Pt₂MoSe₅Te (space group Cm, #8), +1.5% uniaxial strain parallel to [010] by optPBE-vdW => energy difference ΔE with respect to the unstrained lattice 1.540 meV/atom, applied uniaxial stress (σ > 0 for tension) 1.386 GPa
RuPd2Au6 (space group Immm) by AM05 (remark: doubtful) => density of states within about 0.2 eV of the Fermi energy 0.879 states/eV per atom, maximum site-projected spin moment 1.642 μ_B
Pd₂PtCd (space group P4/mmm, #123) by GGA-PBEsol => density of states within about 0.2 eV of the Fermi energy 0.957 states/eV per atom, Fermi-surface average of vF 3.835 10⁵ m/s, Voigt–Reuss–Hill shear modulus 47.90 GPa, E_Hill 132.4 GPa, C11 230.4 GPa, C12 151.1 GPa
Pt₃Cu₅ (space group P4/mmm, #123) by DFT-LDA => density of states within about 0.2 eV of the Fermi energy 0.578 states/eV per atom
Co₂Nb₃TaSi₄ (space group C2, #5) by r²SCAN => cell volume per atom 14.0 Å3/atom
In₂Pd₄LuMg (space group R3̄m, #166), +0.75% uniaxial strain parallel to [0001] by GGA-PBEsol => density of states within about 0.2 eV of the Fermi energy 0.372 states/eV per atom, energy difference ΔE with respect to the unstrained lattice 0.497 meV/atom, applied uniaxial stress (σ > 0 for tension) 1.169 GPa
Co₃V (space group P6₃/mmc, #194), under biaxial strain of +1.5% in the (0001) plane by MS0 => density of states within about 0.4 eV of the Fermi energy 0.637 states/eV per atom
C₄H₄N₈ (space group P2₁/c, #14), 1.5 GPa by rVV10 => electron effective mass m* 1.50 m_0
ordered Mg₀.₈₇₅Cd₀.₁₂₅ (space group P6̄m2, #187) by OFR2 => cell volume per atom 21.4 Å3/atom
AgCNS (space group C2/c), +3% uniaxial strain along [100], other dimensions held by evGW0@r²SCAN => computed bandgap 4.02 eV; vs experiment: AgCNS (C2/c): band gap 3.4 eV (powder, nanostructure, diffuse reflectance)
Mg2SbP3 (space group Cmc21) by GGA-PBEsol (remark: without LO-TO splitting) => ω_max(Γ) 354 cm-1
Cd₄SSe₂Te (space group P4̄m2, #115) by PET-OMAD-S+D3(BJ) (machine-learned potential) => C44 20.02 GPa, VRH Poisson's ratio 0.382, isotropic aggregate VP 3.583 km/s, isotropic aggregate VS 1.566 km/s, θD from elastic constants 174.0 K
Zn₄KAs₃ (space group P4/mmm, #123) by MS1 => cell volume per atom 22.1 Å3/atom
CrNbP (space group P6̄2m, #189) by MACE-MPA-0 (machine-learned potential) => Voigt–Reuss–Hill shear modulus 108.7 GPa, E_Hill 287.1 GPa, C11 414.7 GPa, C12 174.7 GPa, C13 225.2 GPa, C33 324.3 GPa
Cu₂BaO₃ (space group Cmmm, #65) by GAM => density of states within about 0.2 eV of the Fermi energy 0.321 states/eV per atom
NbAlO₄ (space group P2₁2₁2, #18) by r²SCAN => computed minimum direct band gap 3.036 eV
InN, (0001) plane strained biaxially by +2.25%, remaining dimensions unchanged by PET-OMat-S (machine-learned potential) => energy difference ΔE with respect to the unstrained lattice 13.63 meV/atom, mean biaxial stress (tension positive) 5.844 GPa
Fe₅Si (space group P3̄m1, #164), under biaxial strain of -0.5% in the (0001) plane by r²SCAN+rVV10 (remark: doubtful) => cell volume per atom 11.3 Å3/atom
MgHg5Te6 (space group P3m1), +0.5% uniaxial strain along [11-20] by r²SCAN => computed bandgap 0.00 eV
Zn₃Hg₃S₄Se₂ (space group P3m1, #156), uniaxial [112̄0] strain of +1.5%, laterally clamped by HSE => computed bandgap 0.68 eV
RuKO₃ (space group P2₁/c, #14) by GGA-PBEsol => unit-cell edge length a 7.175 Å, lattice parameter b 5.467 Å, lattice parameter c 11.34 Å, theoretical density 3.184 g/cm^3, average nearest-neighbour interatomic distance 1.968 Å, cell angle beta (conventional cell) 118.1 °
Y3ScPt4Ag4 (space group Cm), +3.6% uniaxial strain along [100] by HSE => density of states within about 0.4 eV of the Fermi energy 0.391 states/eV per atom, energy difference ΔE with respect to the unstrained lattice 5.841 meV/atom, applied uniaxial stress (σ > 0 for tension) 2.823 GPa
Cd₆S₂Se₃Te (space group Pm, #6), -1.6% uniaxial strain parallel to [001] by r²SCAN => hole effective mass mh* harmonically averaged over directions 0.306 m_0, energy difference ΔE with respect to the unstrained lattice 1.507 meV/atom, applied uniaxial stress (σ > 0 for tension) -0.927 GPa
Ba₂N (space group R3̄m, #166) by rVV10 => formation enthalpy -0.55 eV/atom